Calculated properties

| compound | space group | theory | B_0 [GPa] | experiment |
|---|---|---|---|---|
| ω-WB₂ | - | r2SCAN | 337 | bulk modulus = 349 GPa (powder, ultrasonic) |
| La3GaBr3 | Pm-3m | r²SCAN+rVV10 | 49 | - |
| WO₃ | P2₁/c, #14 | r²SCAN+rVV10 | 51 | - |
| CaGd₂SnC | P4/mmm, #123 | r2SCAN | 71 | - |